DFT results

According to LDA, iodine monobromide (space group P21/c, no. 14) has a volume of 32.7 Å^3/atom. At the LDA level, tetragonal barium metaplumbate (space group I4/mcm, no. 140) shows a volume of 15.6 Å^3/atom. Experimentally, BaPbO3 (C2/m) has a volume of 15.47 Å³/atom (diffraction). According to r2SCAN, RbAgS (space group P63/mmc) has a volume of 27.0 Å^3/atom. According to r2SCAN, HfTiV4 (space group F-43m) has a volume of 15.5 Å^3/atom. According to HSE06, Ca3In2Al (space group Cmmm, no. 65) has a volume of 27.7 Å^3/atom. According to PBEsol, MoSbAs (space group Cmc21) has a volume of 19.0 Å^3/atom. According to r2SCAN+rVV10, Ca3Tl3SeS2Cl3 (space group Cm, no. 8) has a volume of 28.1 Å^3/atom. At the AM05 level, Rb2MgO2 (space group Ibam, no. 72) shows a volume of 19.2 Å^3/atom.